{"compound": "ceria (CeO2)", "space_group": "Fm-3m", "method": "HSE06", "static k value": 28, "expt.": "static permittivity 26 (cubic)"}
{"compound": "dolomite (calcium magnesium carbonate)", "method": "PBEsol", "static k value": 8, "expt.": "static permittivity 6.8 (dolomite, mean value for natural mineral)"}
{"compound": "trigonal selenium", "method": "RPBE", "remark": "it relaxed far from the starting structure", "static k value": 4, "expt.": "static permittivity 8.5 (hexagonal (grey, metallic), at 3.3 cm wavelength)"}
{"compound": "chalcopyrite ZnSnP2", "space_group": "I-42d", "method": "HSE06", "static k value": 12, "expt.": "static permittivity 10 (chalcopyrite, 300 K)"}
{"compound": "silver dimolybdate (Ag₂Mo₂O₇)", "space_group": "P1̄", "method": "HSE06+D3", "static k value": 16, "expt.": "static permittivity 13.3 (ceramic, microwave, sintered at 460 C)"}
{"compound": "tetragonal silver gallium sulfide", "method": "BLYP", "static k value": 12, "expt.": "static permittivity 8.37 (chalcopyrite)"}
{"compound": "rhombohedral neodymium aluminate", "method": "revPBE", "static k value": 30, "expt.": "static permittivity 22.5 (rhombohedral, microwave frequencies)"}
{"compound": "MgO", "space_group": "Fm-3m", "method": "HSE06", "static k value": 10, "expt.": "static permittivity 9.7 (periclase, at 1 MHz)"}
{"compound": "scheelite-type potassium periodate", "method": "PBE+D3", "static k value": 6, "expt.": "static permittivity 5.09 (scheelite structure, polycrystal, 298 K)"}
{"compound": "X2 phase yttrium orthosilicate", "method": "LDA", "static k value": 12, "expt.": "static permittivity 9.8 (least principal value, infrared generalized ellipsometry)"}
{"compound": "YAG (YAG)", "space_group": "Ia3̄d", "method": "r2SCAN+D3", "static k value": 11, "expt.": "static permittivity 10.8 (garnet, ceramic)"}
{"compound": "2H-tin disulfide", "method": "revPBE", "remark": "it relaxed far from the starting structure", "static k value": 10, "expt.": "static permittivity 6.2 (along c)"}
{"compound": "ZrSiO4", "space_group": "I41/amd", "method": "B3LYP", "static k value": 12, "expt.": "static permittivity 12 (tetragonal)"}
{"compound": "Ba(N3)2", "space_group": "P21/m", "method": "BLYP", "static k value": 8, "expt.": "static permittivity 7.7"}
{"compound": "beta-cadmium diphosphide", "space_group": "P4₃2₁2", "method": "HSEsol", "static k value": 10}